Simulation summary

When Sc3HfO (Cm) is calculated with DFT (r2SCAN), the volume is 18.9 Å³/atom. When the point defect Sn_As in BeZnGe2As4 (I-42m, no. 121) (1 in 16) is calculated with DFT (PBEsol) (remark: doubtful), the substitution energy is 1.04 eV. We ran r2SCAN+rVV10+SOC on YPo (Fm-3m, no. 225) and found that its volume is 31.3 Å³/atom. Measurements on it find a volume of 30.53 Å³/atom (diffraction). We ran MACE-MPA-0 (machine-learned potential) on a neutral Co-on-Ir antisite in IrCo3Al4 (P4/mmm) (32-atom cell, from the pure elements) and found that its formation energy is 0.73 eV. We ran mBEEF on the (100) surface of WMoCr (P4/nmm) (9.1 Å film) and found that its work function is 3.97 eV. We ran PET-OMat-S (machine-learned potential) on In3FeIr4O14 (R-3m, no. 166) and found that its volume is 11.7 Å³/atom. We ran hybrid DFT (HSE06) on KCdFBrCl (Pm, no. 6) and found that its density is 3.380 g/cm³, its mean distance to the nearest neighbour is 2.465 Å, its lattice constant a is 7.469 Å, its lattice constant b is 4.067 Å, its lattice constant c is 9.878 Å and its β of the conventional cell is 110.6 °. We ran DFT (LDA) on Ta substituting for Fe in FeSi2 (P4/mmm) (1 in 8) (remark: doubtful: it includes the strain energy of another functional's geometry) and found that its substitution energy is 2.94 eV.